DFT results

Sr2ZnO3 (space group Immm, orthorhombic) by MACE-MPA-0 (machine-learned potential) (remark: without LO-TO splitting) → top optical phonon 430 cm-1
Ge3SiC4 (space group Pm, monoclinic) by GFN1-xTB (tight binding) (remark: doubtful: it relaxed to a cell whose proportions differ from the given one's by over 8%; without LO-TO splitting) → top optical phonon 1184 cm-1
SrCaO4 (space group P2/c, monoclinic) by DFT (PBEsol) (remark: without LO-TO splitting) → top optical phonon 886 cm-1
orthorhombic zinc germanium nitride, +1.5% biaxial strain in the (001) plane by DFT (PBEsol) (remark: without LO-TO splitting) → top optical phonon 747 cm-1; vs lab value: unstrained ZnGeN2 (Pna21): highest zone-centre phonon 785.9 cm⁻¹ (single crystal, polarized micro-Raman)
Na2MgHgF6 (space group R3, rhombohedral) by DFT-LDA (remark: without LO-TO splitting) → top optical phonon 469 cm-1
HfRu2In (space group P4/mmm) by hybrid DFT (HSE06) (remark: without LO-TO splitting) → top optical phonon 239 cm-1
InAlBSb3 (space group P3m1, trigonal) by hybrid DFT (HSE06) (remark: without LO-TO splitting) → top optical phonon 551 cm-1
Na3TeF (space group Pm-3m, cubic), +2.4% uniaxial strain along [111] by DFT (PBEsol) (remark: without LO-TO splitting) → top optical phonon 230 cm-1